First-principles data

compound  symmetry  theory  enthalpy of formation [eV per atom]  experimental value
B2BaO7Sb2  No. 155  r²SCAN+rVV10  -2.3  -
Ag2O3Ti  No. 173  r²SCAN+U  -1.8  -
KLaCu2B2Se6  P-3  DFT-HSE06  -0.8  -
Au4Sc  No. 87  DFT-r2SCAN  -0.6  formation enthalpy -286.5 kJ/mol (high-temperature direct synthesis calorimetry)